LDA gives MoTi [Cmmm] a volume of 15.0 Å³ per atom. PBE predicts that Al5As6Ga2P [Cm] has a volume of 23.2 Å³ per atom. SevenNet-0 (machine-learned potential) predicts that ordered MgGeAs0.5P1.5 [C2] has a volume of 23.3 Å³ per atom. r2SCAN predicts that Na3S3SbSe [R3m] has a volume of 24.0 Å³ per atom. r2SCAN+D3(BJ) predicts that YCl (yttrium monochloride) [R-3m] has a volume of 28.0 Å³ per atom. MACE-MPA-0 (machine-learned potential) predicts that PdSi (palladium monosilicide) [P213] has a volume of 14.2 Å³ per atom. Experimentally, PdSi (Pnma) has a volume of 14.65 Å³/atom (diffraction). PBE gives zinc-blende aluminum monophosphide a volume of 20.9 Å³ per atom. rigid-ion Morse (force field) gives ZrGe2SiO8 [Cmmm] a volume of 10.0 Å³ per atom.